DFT results

Crystal	Symmetry	System	Functional	Remark	Result	experiment
InAl2P2Sb	Imm2	(010) face, 12.4 Å film	DFT-PBEsol	-	electron affinity 4.39 eV	-
CaGa2As2	P63/mmc	Hg substituting for Ga, 1 in 28	DFT-HSE06	-	theoretical widest gap near the Fermi level 0.405 eV; theoretical gap between filled and empty levels 0.000 eV	-
magnesium vanadium oxide Mg3VO4	Cmmm	-	DFT-HSE06	-	lattice constant a 6.006 Å; lattice constant b 8.478 Å; lattice constant c 2.970 Å	-
cesium palladium hydride Cs2PdH2	Pnnm	(001) face, 13.6 Å film	DFT-HSE06	-	surface energy 0.17 J/m2	-
barium mercury arsenide Ba2HgAs2	Cmc2_1	-	DFT-r2SCAN	-	theoretical band gap 0.35 eV	-
Hf2Zr4CN5	Pmmm	neutral C antisite on the N site (C_N) (site 2 of 3), 48-atom cell, from the pure elements	rev-vdW-DF2	doubtful: it includes the strain energy of another functional's geometry	formation energy 1.79 eV	-
vanadium titanium oxide V2TiO5	Cmcm	(001) face, 14.6 Å film	HSE12	-	net magnetic moment 0.50 μB/atom	-
sodium strontium lanthanum bromide NaSrLaBr6	P3	-	DFT-HSE06	-	theoretical widest gap near the Fermi level 5.165 eV; theoretical gap between filled and empty levels 5.165 eV	-
Sc6InS4	P21/m	neutral Sc vacancy (3-fold site), 44-atom cell	DFT-r2SCAN	-	density of states within about 0.4 eV of the Fermi level 0.544 states/eV per atom	-
zirconium iron silicide ZrFe4Si2	P4_2/mnm	(100) face, 10.3 Å film	DFT-r2SCAN	doubtful	surface energy 2.35 J/m2	-
Fr2MoOCl5	I4mm	-	DFT-r2SCAN	-	mean electron effective mass 2.25 m_e	-
W2TiVO8	Imm2	-	DFT-r2SCAN	-	lattice constant a 6.717 Å; lattice constant b 6.732 Å; lattice constant c 5.647 Å	-
Li-Sr-Bi compound LiSrBi	Pnma	neutral Bi interstitial (Bi_i), 24-atom cell, from the pure elements	DFT-HSE06	doubtful: it includes the strain energy of another functional's geometry	formation energy 2.54 eV	-
Ti-Fe-Cu-Al compound TiFeCuAl	F-43m	(110) face, 16.6 Å film	DFT-HSE06	-	work function 4.34 eV	-
Mg2NF	I41/amd	(110) surface, 7.4 Å film	DFT-HSE06	-	theoretical smallest direct gap 1.725 eV	-
InBP2	R3m	-	HISS	-	theoretical smallest direct gap 0.830 eV	-
zirconium tantalum aluminum carbide ZrTa2AlC2	P6_3/mmc	Hf-for-Zr substitution (Hf_Zr), 1 in 8	DFT-HSE06	doubtful: it includes the strain energy of another functional's geometry	substitution energy -0.03 eV	-
Ca-Mg-Y-Zn compound CaMgYZn	-	(110)-oriented film, about 10 Å thick, with Sc for the outermost Ca	DFT-PBEsol	-	mean distance to the nearest neighbour 2.976 Å; height between the outermost atoms 7.482 Å; distance from a replaced site to the nearest atom of the rest of the film 2.782 Å	-
β-yttrium disilicate	C2/m	Cr-for-Si substitution (Cr_Si), 25% Cr	PBEsol+SOC	-	net spin moment of the cell 2 μB; largest spin moment on one atom 1.732 μB; largest orbital moment on one atom, in size 0.047 μB	-
indium gallium aluminum phosphide InGa2Al5P8	Pm	neutral Al antisite on the Ga site (Al_Ga) (site 1 of 2), 32-atom cell, from the pure elements	DFT-HSE06	doubtful: it includes the strain energy of another functional's geometry	formation energy -0.45 eV	-
double perovskite Ba2MoNiO6	-	-	DFT-r2SCAN	not the ground state	largest spin moment on one atom 1.704 μB	ordered moment = 2.04 μB (for Ni, by neutron diffraction, on a powder)
Y-Zn-Sn compound YZn2Sn2	Cmcm	-	DFT-PBEsol	-	theoretical band gap 0.00 eV	-
RbTlS	C2/m	(110) surface, 4.2 Å film	DFT-PBEsol	-	electron affinity 2.14 eV	-
Zr-Ti-Mo compound ZrTi2Mo	P4/mmm	W-for-Ti substitution (W_Ti), 1 in 16	DFT-HSE06	doubtful: the cells may differ in a second way, such as a distortion that only some of them made, so their differences needn't come from the stated change	substitution energy -0.28 eV	-